Computed values

Q: What does MS-B86bl give for Ca2FeBiO6 in C2/m (remark: not the ground state)?
A: The net magnetization is 0.30 μ_B/atom.

Task: estimate the PET-MAD-S 1.6+D3(BJ) (machine-learned potential) result for Ga3AlP2SbAs in P1 (at 1 GPa).
Answer: cell volume per atom 22.3 A^3/atom

Task: estimate the DFT-LDA result for ZrSnS2Se2 in P-3m1.
Answer: mh* (harmonic average over directions) 0.300 m_e

Q: What does rMS-RPBEl give for FeGaAl in Pmmm?
A: The net magnetization is 0.21 μ_B/atom.

Task: estimate the PET-MAD-S 1.6 (machine-learned potential) result for N-Nb2O5 (-1.2% biaxial strain in the (001) plane).
Answer: cell volume per atom 13.8 A^3/atom
When unstrained Nb2O5 (C2/c) is measured, the volume is 11.91 Å³/atom (diffraction).

Task: estimate the GGA-PBEsol result for Mn13Fe3 in Amm2 (remark: doubtful).
Answer: E_f -0.02 eV/atom

Task: estimate the GGA-PBEsol result for La3Te4 in I-43d (+2% uniaxial strain along [110]).
Answer: D(E) averaged from about 0.4 eV below to about 0.4 eV above EF 0.739 states/eV per atom, strain energy Es 2.691 meV atom⁻¹ and stress along the uniaxial loading direction (positive for tension) 1.326 GPa

Q: What does MACE-MPA-0 (machine-learned potential) give for Sr2HfPtO6 in Fm-3m?
A: The min. optical phonon freq. at Γ (imag. as negative) is -129.2 cm-1.

Q: What does r²SCAN give for ordered Cd0.5Mg0.5Se in P3m1?
A: The mh* (harmonic average over directions) is 0.512 m_e.

Task: estimate the GGA-PBEsol result for CoMoAs2 in P63/mmc.
Answer: min. optical phonon freq. at Γ (imag. as negative) 112.2 cm-1

Task: estimate the DFT-LDA result for CdMnSe2 in Cm (+1.6% biaxial strain in the (001) plane, other dimensions held).
Answer: CBM effective mass 0.11 m_e

Q: What does r²SCAN give for Mn2CSb in P63/mmc?
A: The net magnetization is 1.30 μ_B/atom.

Q: What does r²SCAN+rVV10 give for HfIrAg in Cmcm?
A: The cell volume per atom is 17.4 A^3/atom.

Q: What does v2-sregTM give for SNF3 in Pnma?
A: The theoretical lowest direct band-gap energy E_dir is 4.859 eV.

Q: What does HSE give for Fe3CoNi8 in Cmmm?
A: The theoretical band gap Eg is 0.00 eV.

Task: estimate the rVV10 result for Mn2CoS2O4 in Cm (-0.8% uniaxial strain along [010]).
Answer: cell volume per atom 13.1 A^3/atom

Q: What does vdW-DF3-opt2 give for ordered Al0.75Ga0.25O in C2 (+2% biaxial strain in the (001) plane, other dimensions held)?
A: The mh* (harmonic average over directions) is 1.310 m_e.

Q: What does r²SCAN give for Au2SnSb in Fd-3m?
A: The E_f is -0.07 eV/atom.

Task: estimate the PET-OMAD-S (machine-learned potential) result for γ-Si3N4 in Fd-3m (+1.6% uniaxial strain along [110]).
Answer: strain energy Es 3.921 meV atom⁻¹ and stress along the uniaxial loading direction (positive for tension) 9.288 GPa

Task: estimate the WC result for Cd2SnS2Te in P-3m1.
Answer: D(E) averaged from about 0.2 eV below to about 0.2 eV above EF 0.156 states/eV per atom

Task: estimate the HSE result for MnCoTiSi2 in I-4m2.
Answer: theoretical band gap Eg 0.00 eV

Q: What does GGA-PBEsol give for NiCo4Ge2 in R-3m (+1.5% biaxial strain in the (0001) plane)?
A: The theoretical band gap Eg is 0.00 eV.

Q: What does r²SCAN give for Ag6SeO6 in R-3?
A: The D_calc is 7.665 g/cc, the mean NN distance is 1.994 angstrom, the a-axis length is 9.756 angstrom, the c is 6.483 angstrom and the average distance from the Se site to its 6 nearest neighbors is 1.839 angstrom.

Q: What does MACE-MPA-0 (machine-learned potential) give for Hf11Ru in Immm (-2.4% biaxial strain in the (010) plane)?
A: The strain energy Es is 7.569 meV atom⁻¹ and the mean in-plane stress σ∥ (positive = tensile) is -2.253 GPa.

Task: estimate the GGA-PBEsol result for IrCo3Pt in R3m.
Answer: degree of spin polarisation around EF -26.89 % and largest local magnetic moment (spin contribution) 1.789 μB

Q: What does r²SCAN+D3(BJ)-ATM+SOC give for TaPtSi in Pnma (+1.5% biaxial strain in the (001) plane)?
A: The D(E) averaged from about 0.4 eV below to about 0.4 eV above EF is 0.473 states/eV per atom, the strain energy Es is 7.508 meV atom⁻¹ and the mean in-plane stress σ∥ (positive = tensile) is 5.325 GPa.

Task: estimate the GGA-PBEsol result for Ni3P-type Ta3Ge (on the lattice of Ta3Si).
Answer: D(E) averaged from about 0.4 eV below to about 0.4 eV above EF 0.646 states/eV per atom, Hill shear modulus 85.15 GPa, polycrystalline Young's modulus (Hill) 228.0 GPa, second-order elastic constant C11 325.3 GPa, second-order elastic constant C12 214.3 GPa and second-order elastic constant C13 162.7 GPa

Q: What does DFT-LDA give for Cs2Rb2AuBr2Cl in P2/m?
A: The E_f is -1.64 eV/atom.

Task: estimate the DFT-LDA result for C16H22Se8 in P-1 (remark: doubtful: the gap is so narrow that the bands may be inverted).
Answer: CBM effective mass 0.84 m_e

Q: What does r²SCAN give for BaTiRuO6 in P-31c?
A: The D_calc is 4.782 g/cc, the mean NN distance is 2.006 angstrom, the a-axis length is 5.192 angstrom and the c is 11.37 angstrom.

Task: estimate the HSE result for CdGa4As4Se in R3m (+2% uniaxial strain along [11-20]).
Answer: theoretical band gap Eg 1.03 eV

Task: estimate the DFT-LDA result for CSe2 in P42/mnm.
Answer: E_f 0.88 eV/atom